DFT results

In experiments on In2O3 (cubic, Ia-3), the band gap is 2.8 eV (direct). According to HSE06@PBE, rhombohedral In2O3 has a calculated smallest direct gap of 2.640 eV. At the GLLB-SC level, HgCd3S3Se (P3m1, no. 156) (cell parameters taken from HgZn3S3Se) shows a calculated smallest direct gap of 1.681 eV. When AlN (F-43m) is measured, the smallest direct gap is 5.93 eV (film, spectroscopic ellipsometry). At the LDA level, cubic AlN (F-43m, no. 216) shows a calculated smallest direct gap of 4.315 eV. In experiments on GaTe0.5Se0.5 (alloy, monoclinic, C2/m), the band gap is 1.8 eV (nanostructure, photoluminescence). At the HSE06@PBE level, Ga2TeSe (P3m1, no. 156) (biaxially strained by -1.6% in the (0001) plane) shows a calculated smallest direct gap of 1.333 eV. According to HSEsol, Y3Sc2InN6 (P2/m, no. 10) has a calculated smallest direct gap of 1.495 eV. According to HSE06@PBE, ilmenite-type LiAsO3 (R-3, no. 148) ((0001)-plane biaxial strain: +1.6%, cell clamped out of plane) has a calculated smallest direct gap of 5.197 eV. According to PBE+D3(BJ), Li2Si2O5 (Ccc2, no. 37) has a calculated smallest direct gap of 5.426 eV. At the LDA level, Li2TaNbO6 (C2) shows a calculated smallest direct gap of 3.753 eV. According to revTPSS, Cd4CCl4 (I4/mmm, no. 139) has a calculated smallest direct gap of 0.994 eV. According to HSE06@PBE, InNO4 (P3_221, no. 154) ([11-20] axis strained uniaxially by -2%) has a calculated smallest direct gap of 3.802 eV. When unstrained PbSnO3 (Fd-3m) is measured, the band gap is 2.8 eV (powder, UV-vis diffuse reflectance). According to WC, PbSnO3 (Amm2, no. 38) ([001] axis strained uniaxially by -3%) has a calculated smallest direct gap of 2.024 eV. According to HSE06, SrCaTi2O6 (I-42m, no. 121) (biaxially strained by -3.6% in the (001) plane) has a calculated smallest direct gap of 3.838 eV.